| formula | symmetry | system | functional | remark | result | experiment |
|---|---|---|---|---|---|---|
| Cs2PtGe2 | #164 | - | DFT-PBEsol | doubtful: the gap is so narrow that the bands may be inverted | hole mass (harmonic mean over directions) 0.437 m_e | - |
| HfZr3O8 | #25 | under biaxial strain of +1% in the (010) plane | DFT-PBE | - | volume 11.6 Å³/atom | - |
| L12 FeNi3 | Pm-3m | - | DFT-PBE | without LO-TO splitting | highest zone-center phonon 269 cm-1 | - |
| Ge3Hf3N8 | Imm2 | - | DFT-PBE | doubtful | hole mass (harmonic mean over directions) 0.840 m_e | - |
| Sr2TiNbO6 | #123 | under biaxial strain of -1.5% in the (001) plane | DFT (LDA) | - | calculated band gap 0.00 eV | - |
| SiGe | #160 | under biaxial strain of +0.8% in the (0001) plane | DFT-PBEsol | - | lowest optical phonon at the zone centre (negative if imaginary) 84.38 cm⁻¹ | - |
| C | #227 | -1% axial strain in the [110] direction | Tersoff (force field) | - | volume 5.6 Å³/atom | unstrained C (Fd-3m): volume = 5.67 Å³/atom (diffraction) |
| zinc blende GaBi | #216 | +0.8% axial strain in the [001] direction | PBEsol+D3(BJ) | - | volume 30.6 Å³/atom | - |
| SnGe | F-43m | - | revTPSS | doubtful | density of states within about 0.2 eV of the Fermi level 0.037 states/eV per atom | - |
| IrNi3Si8 | #166 | - | MACE-MPA-0 (machine-learned potential) | - | bulk modulus 164 GPa | - |
| GeSi3 | P-4m2 | - | hybrid DFT (HSE06) | - | calculated smallest direct gap 1.277 eV | - |
| NiClI | - | sheet, +1.2% biaxial strain in its plane | DFT-PBEsol | doubtful | ionization potential 4.87 eV | - |
| YScAl2N4 | #25 | Pmm2 site ordering, fraction of unlike pairs = 62% | DFT-PBEsol | - | volume 11.5 Å³/atom | - |
| Mg5S4Te | I-4m2 | - | DFT-PBEsol | - | volume 24.4 Å³/atom | - |
| TaMoS4 | P-6m2 | at 3 GPa | DFT (LDA) | - | density of states within about 0.2 eV of the Fermi level 0.398 states/eV per atom | - |
| MnNiBr4 | #125 | - | DFT-PBEsol | - | density of states within about 0.4 eV of the Fermi level 0.567 states/eV per atom; spin polarisation near the Fermi level 93.43 % | - |
| rhombohedral BaTiO3 | - | ε_biax = +2% in the (0001) plane, all other strains zero | DFT-PBE | - | energy relative to the unstrained cell 8.259 meV/atom; mean in-plane stress, positive in tension 4.914 GPa | - |
| Bi2FeAlO6 | #146 | - | PBEsol0 | not the ground state | magnetic moment 0.50 μB/atom | - |
| NiCoPtAl3 | #99 | - | DFT-PBE | - | density of states within about 0.2 eV of the Fermi level 0.499 states/eV per atom | - |
| Tl3As5O9 | #157 | - | SevenNet-l3i5 (machine-learned potential) | without LO-TO splitting | highest zone-center phonon 792 cm-1 | - |
| KCoFeF6 | #150 | - | DFT (r2SCAN) | - | largest spin moment on one atom 4.260 μB | - |
| PbSrSn2O6 | P-6m2 | - | DFT (r2SCAN) | - | lattice constant a 5.681 Å; lattice constant c 5.440 Å; density 6.860 g/cm³; mean distance to the nearest neighbour 2.233 Å; shortest distance from Sn to its first shell of neighbours 2.079 Å; longest distance from Sn to its first shell of neighbours 2.084 Å | - |
| V2FeAu | #123 | - | DFT-PBEsol | - | magnetic moment 0.17 μB/atom | - |
| LiMg2Sn | #8 | +4.5% [100]/[010] shear strain | DFT (LDA) | - | mean distance to the nearest neighbour 2.919 Å; shortest distance from Mg to its first shell of neighbours 2.972 Å; longest distance from Mg to its first shell of neighbours 3.330 Å | - |
| Mo4S7Se | Pm | -3% biaxial strain in the (001) plane | GFN1-xTB (tight binding) | doubtful: it relaxed to a cell whose proportions differ from the given one's by over 8% | energy relative to the unstrained cell 19.80 meV/atom; mean in-plane stress, positive in tension -6.101 GPa | - |
| As2Se3 | - | sheet, +1.6% biaxial strain in its plane | HSE06@PBE | - | calculated band gap 2.27 eV | - |
| cubic SrTiO3 | - | under biaxial strain of -3% in the (111) plane | PET-OMAD-S (machine-learned potential) | without LO-TO splitting | highest zone-center phonon 597 cm-1 | unstrained SrTiO3 (cubic perovskite, Pm-3m): highest zone-centre phonon = 546 cm⁻¹ (earlier experimental reports) |
| BaK2S2 | #164 | +0.5% axial strain in the [11-20] direction | PET-OMAD-S+D3(BJ) (machine-learned potential) | - | volume 30.2 Å³/atom | - |
| Zn4SiGe3N8 | #1 | - | DFT (r2SCAN) | - | hole mass (harmonic mean over directions) 1.238 m_e | - |
| Rh6PbGe | #187 | under biaxial strain of -1.2% in the (0001) plane | DFT-PBE | - | density of states within about 0.2 eV of the Fermi level 0.836 states/eV per atom; energy relative to the unstrained cell 4.825 meV/atom; mean in-plane stress, positive in tension -4.307 GPa | - |
| TiTaAlC | #164 | P-3m1 site ordering, fraction of unlike pairs = 0% | DFT-PBE | - | lattice constant a 3.079 Å; lattice constant c 13.86 Å; density 7.813 g/cm³; mean distance to the nearest neighbour 2.329 Å | - |
| ScAgMnO4 | #26 | - | PBE+U | - | largest spin moment on one atom 3.320 μB | - |